First-principles data

We ran HSE03 on orthorhombic Cu3Zn2Al in Cmmm, No. 65 and found that its computed energy band gap is 0.00 eV.
We ran AK13 on monoclinic Sn2Si3 in C2/m, No. 12 and found that its computed energy band gap is 0.92 eV.
When trigonal Sc2InGaO6 in P-3m1, No. 164 (under uniaxial strain of -1% in the [0001] direction) is calculated with mBJ, the computed energy band gap is 4.19 eV.
When tetragonal RbAuC2 in P4/mmm, No. 123 (-4.5% axial strain along [001] at fixed cross-section) is calculated with TPSS, the computed energy band gap is 1.75 eV.
We ran optB86b-vdW on trigonal RuCo2Ag in P3m1, No. 156 (at 3 GPa) and found that its computed energy band gap is 0.00 eV.
Experimentally, unstrained HfSiO4 (amorphous) has a band gap of 6.0 eV. When HfSiO4 in I41/amd (+3% biaxial strain in the (001) plane, other dimensions held) is calculated with DSH, the computed energy band gap is 8.37 eV.
We ran TM on tetragonal KHSe in I4mm, No. 107 and found that its computed energy band gap is 2.43 eV.
When hexagonal GeC (germanium carbide) in P-6m2, No. 187 (-3% (0001) biaxial strain, out-of-plane dimension fixed) is calculated with HSEsol, the computed energy band gap is 1.00 eV.
We ran DFT (r2SCAN) on rhombohedral Ga7NAs6 in R3m, No. 160 (lattice parameters set to Ga7NP6 values) and found that its computed energy band gap is 0.00 eV.
Experiment gives PbWO4 (I41/a) a band gap of 4.7 eV (thermoluminescence and photocurrent). When scheelite-type PbWO4 in I41/a is calculated with hybrid DFT (HSE06), the computed energy band gap is 4.59 eV.
When rhombohedral BiAlO3 in R3c is calculated with MN12-L, the computed energy band gap is 3.52 eV.
When stannite Cu2CdSiTe4 in I-42m, No. 121 is calculated with SCAN, the computed energy band gap is 0.65 eV.